DFT results

- TiNbC2 (Pmm2), constrained to the WNbC2 lattice: LDA (VWN) density of states within about 0.2 eV of the Fermi energy 0.846 states/eV per atom, mean Fermi velocity ⟨vF⟩ 2.680 10⁵ m/s
- BaFe2PAs (Fmm2): r²SCAN calculated E_gap 0.00 eV
- LiCo2Si (Fm-3m): AM05 density of states within about 0.2 eV of the Fermi energy 0.607 states/eV per atom, mean Fermi velocity ⟨vF⟩ 3.699 10⁵ m/s
- RbTlPdF3Br (Pm), -2% (001) biaxial strain: r²SCAN longest Rb bond length in the first coordination shell 2.918 angstrom, strain component in the direction normal to (001) 1.543 %
- ε-Ti2N: vdW-DF-cx volume per atom 12.2 Å^3/atom; vs measured: volume 12.37 Å³/atom (diffraction)
- ordered NbS0.75Se1.25 (P3m1): HSE06+D3(BJ) density of states within about 0.4 eV of the Fermi energy 0.604 states/eV per atom
- RbNaTeBr6 (P312): PBEsol+D4 conduction-band effective mass 1.08 m_0
- NbPt2S2Se4 (P3m1): r²SCAN+rVV10 (remark: doubtful: it includes the strain energy of another functional's geometry) E_form -0.64 eV atom⁻¹
- LiHfIrSi (F-43m): LDA calculated E_gap 1.62 eV
- LaZn4Si3 (P4/mmm): mBEEF (remark: doubtful: it includes the strain energy of another functional's geometry) E_form -0.19 eV atom⁻¹
- IrPtCuGa (F-43m): HSE06 E_form -0.43 eV atom⁻¹
- Gd2AsN (P4/mmm): PET-OMat-S (machine-learned potential) minimum optical phonon frequency ω_min at the Γ point (imaginary modes negative) -190.8 1/cm